DFT results

Ca2InO3Cl [#129] by SCAN+rVV10 → mean atomic volume 15.9 Å³ per atom
CuMg3Zn2 [#38] by vdW-DF3-opt2 → mean atomic volume 17.5 Å³ per atom
BAl6P6As [R3m] by GFN1-xTB (tight binding) → mean atomic volume 20.1 Å³ per atom
LaPd2Al3 [#191] by HSE12s → mean atomic volume 18.6 Å³ per atom; vs lab value: volume = 18.51 Å³/atom (diffraction)
TaNbCN [#164] by PET-MAD-S 1.6 (machine-learned potential) → mean atomic volume 11.3 Å³ per atom
Ta2W2Nb [#107] by HSE06 → mean atomic volume 17.0 Å³ per atom
PdPtGe2 [#31] by HSE12s → mean atomic volume 16.1 Å³ per atom
K3Ag3As2 [#166] by r²SCAN+D3(BJ) → mean atomic volume 26.7 Å³ per atom; vs lab value: volume = 27.64 Å³/atom (diffraction)
Sr2NiCuSb2 [P-6m2], -1.2% biaxial strain in the (0001) plane by PBEsol → mean atomic volume 24.5 Å³ per atom
Fe2Co [I4/mmm], at 16 GPa by HSE06 → mean atomic volume 11.0 Å³ per atom
Al3P2As [I-4m2], +1% biaxial strain in the (001) plane by SCAN → mean atomic volume 21.4 Å³ per atom
MAX-phase niobium gallium carbide, (11-20) plane strained biaxially by +1.2% by PBEsol → mean atomic volume 14.4 Å³ per atom